formula & symmetry & case & functional & calculated band gap [eV] & experimental value \\
\hline
PbTiO3 & Amm2 & on the lattice of BaTiO3 & PBEsol & 2.04 & - \\
Sr2HfSnO6 & C2/m & at 1.5 GPa & HSE06@PBE & 5.69 & - \\
As3Ga5P2 & I-4m2 & - & PBE & 0.64 & GaAs0.6P0.4 (alloy, F-43m): band gap 1.91 eV (300 K) \\
Ba2ScTaO6 & Fm-3m & - & PBE & 3.12 & band gap 4.66 eV (powder, diffuse reflectance) \\